Q: What does r2SCAN+rVV10 give for tetragonal MgLaNO [P4/mmm]?
A: The formation energy per atom is -2.0 eV atom⁻¹.

Task: estimate the r2SCAN result for tetragonal Zr₅Ni₃ [P4/mmm] (remark: without LO-TO splitting).
Answer: maximum zone-center phonon frequency (no LO-TO splitting) 203 1/cm

Q: What does PBEsol give for tetragonal In₂ZrTi [P4mm]?
A: The wavenumber of the lowest-lying optical phonon at the Brillouin zone centre (negative if imaginary) is 35.41 1/cm.

Q: What does LDA give for cubic HfRuCoGa [F-43m]?
A: The formation energy per atom is -0.6 eV atom⁻¹.

Q: What does AM05 give for NbVMo2 [P4/mmm]?
A: The electronic DOS in a window of about ±0.2 eV centered on the Fermi energy is 0.664 states/eV per atom and the mean magnitude of the group velocity on the Fermi surface is 6.843 10⁵ m/s.

Task: estimate the PET-OMat-S (machine-learned potential) result for cubic FeNbF₆ [Fm-3m].
Answer: average volume per atom 17 Å3/atom
When FeNbF6 (R-3) is measured, the volume is 14.92 Å³/atom (diffraction).

Task: estimate the optB88-vdW result for hexagonal SnHgSeTe [P-6m2] (remark: without LO-TO splitting).
Answer: maximum zone-center phonon frequency (no LO-TO splitting) 136 1/cm

Q: What does N12 give for trigonal MgCd₄Hg₃S₈ [P3m1]?
A: The calculated smallest direct gap is 0.698 eV.